Q: What does DFT-PBE give for an IrPtGe2(100) slab (Pmn21, #31) (film thickness 3.7 Å)?
A: The workfunction is 4.73 eV.

Q: What does rev-vdW-DF2 give for a sheet of GeIn2Te4 (R3m, #160) (1-layer) (remark: doubtful)?
A: The workfunction is 5.32 eV.

Task: estimate the DFT-PBEsol result for a CoCuO4(100) slab (Cmmm, #65) (film thickness 6.0 Å).
Answer: workfunction 7.58 eV

Q: What does DFT-PBE give for the (111) surface of Rh (Fm-3m) (6.6 Å film)?
A: The workfunction is 5.07 eV.
In experiments on it, the work function is 5.46 eV (single crystal, (111) face, recommended value from a review of measurements).

Q: What does DFT-PBEsol give for a Co2Ni(0001) slab (P-3m1, #164) (film thickness 6.0 Å)?
A: The workfunction is 5.27 eV.

Q: What does BLYP give for a HfTaC2(110) slab (P4/mmm, #123) (film thickness 9.1 Å)?
A: The workfunction is 2.92 eV.

Q: What does DFT (LDA) give for an ordered NiP0.5As0.5(11-20) slab (P-6m2, #187) (film thickness 7.0 Å)?
A: The workfunction is 5.16 eV.

Q: What does DFT-PBE give for a (10-10) film of ScCuSi (thickness t ≈ 11 Å (ordered-cell indices), Li substitution at the outermost Sc sites)?
A: The workfunction is 3.63 eV.

Q: What does DFT-PBE give for a tetragonal molybdenum dioxide(001) slab (film thickness 8.0 Å)?
A: The workfunction is 4.03 eV.
Experimentally, MoO2 (P21/c) has a work function of 5.9 eV (photoemission spectroscopy).

Q: What does DFT-PBE give for a monoclinic cobalt monogermanide(100) slab (film thickness 17.4 Å)?
A: The workfunction is 4.47 eV.

Q: What does DFT-PBE give for a Na4PdPtAs4(100) slab (C2/m, #12) (film thickness 20.4 Å)?
A: The workfunction is 2.34 eV.

Q: What does DFT-r2SCAN give for a cubic zirconium mononitride(001) slab (film thickness 13.8 Å)?
A: The workfunction is 2.21 eV.
When ZrN (Fm-3m) is measured, the work function is 3.9 eV.

Task: estimate the DFT (LDA) result for a TiMoC(11-20) slab (P3m1, #156) (film thickness 4.5 Å).
Answer: workfunction 3.83 eV

Q: What does DFT-PBE give for the (110) surface of Co (Fm-3m) (8.6 Å film)?
A: The workfunction is 4.47 eV.
In experiments on Co (fcc, Fm-3m), the work function is 5 eV.

Task: estimate the r2SCAN+D3(BJ)+SOC result for a B2 ruthenium aluminide(110) slab (Pm-3m, #221) (film thickness 4.2 Å).
Answer: workfunction 4.73 eV

Q: What does DFT-PBEsol give for a Mo2CSi(100) slab (Pmn21, #31) (film thickness 4.5 Å)?
A: The workfunction is 4.26 eV.

Task: estimate the PBEsol+D3(BJ) result for a sheet of GeSSe (P3m1, #156) (4 layers thick) (remark: doubtful).
Answer: workfunction 5.49 eV

Q: What does DFT (LDA) give for an ordered Hf0.5Ti0.5N(110) slab (P4/mmm, #123) (film thickness 8.8 Å)?
A: The workfunction is 2.51 eV.

Q: What does DFT-PBEsol give for a Rb2SbCl6(111) slab (Fm-3m, #225) (film thickness 5.8 Å)?
A: The workfunction is 5.22 eV.

Q: What does DFT-PBEsol give for the (100) surface of CoPdGe2 (P21) (4.8 Å film)?
A: The workfunction is 4.67 eV.

Q: What does DFT-r2SCAN give for an Ir3Rh(010) slab (C2/m, #12) (film thickness 8.1 Å)?
A: The workfunction is 4.82 eV.

Q: What does DFT-PBEsol give for a (110) film of IrAl (roughly 11 Å in thickness, outermost Al sites occupied by W)?
A: The workfunction is 5.00 eV.

Q: What does DFT-r2SCAN give for a LiRuGa2(110) slab (Fm-3m, #225) (film thickness 8.6 Å)?
A: The workfunction is 4.32 eV.

Task: estimate the rev-vdW-DF2 result for a sheet of ferric oxychloride (FeOCl) (Pmmn, #59) (2 layers thick).
Answer: workfunction 6.59 eV